DFT results

compound	space group	system	measured	functional	remark	theoretical energy gap [eV]
magnesium zinc oxide (MgZnO₂)	C2/c	-	Mg0.5Zn0.5O (alloy): band gap = 4.5 eV (film)	DFT-HSE06	-	4.0
intermetallic LaFeCo₂	R3̄m	-	-	DFT-r2SCAN	-	0.0
intermetallic V₃Mo₂	R3̄m	at 12 GPa	-	DFT-HSE06	-	0.0
cadmium zinc selenide (Cd₂ZnSe₃)	Cmc2₁	-	Cd2ZnSe3 (alloy, P63mc): band gap = 1.99 eV (295 K, photoluminescence)	DFT-HSE06	-	1.8
sodium metagallate	I4̄2d	-1% biaxial strain in the (100) plane	-	DFT (LDA)	-	2.8
wurtzite cadmium(II) selenide	-	-	band gap = 1.73 eV (bulk)	GLLB-SC	-	1.5
Al3 As5 B1 Ga1	R3m	+0.75% biaxial strain in the (0001) plane	-	DFT-HSE06	-	0.9
AlGa3N3P	Cm	-	-	DFT-r2SCAN	doubtful: the gap is so narrow that the bands may be crossed or inverted	0.0
intermetallic TaTiMo₂	C2/m	on the lattice of TaWMo2	-	DFT-HSE06	-	0.0
lanthanum gold silicide (La₂AuSi)	Amm2	-	-	DFT-PBEsol	-	0.0
Ag1 Li2 P1 S4	I4̄2m	+4.5% shear strain between [100] and [001]	-	rSCAN	-	2.4
selenium(VI) oxide	Pnna	-	-	TPSSh	-	2.2
ruthenia	P4₂/mnm	+1.8% shear strain between [110] and [001]	unstrained RuO2 (P42/mnm): band gap = 0 eV (a metal, no gap)	DFT-HSE06	-	0.0
strontium cadmium fluoride (SrCdF₄)	I4₁/a	on the lattice of SrZnF4	-	DFT-r2SCAN	-	5.0
intermetallic BaZnGa	C2/m	-	-	HISS	doubtful: it relaxed to a cell whose proportions differ from the given one's by over 8%	0.0
beryllium monosulfide	P3̄m1	-	BeS (F-43m): band gap = 5.5 eV	HSE03	-	4.3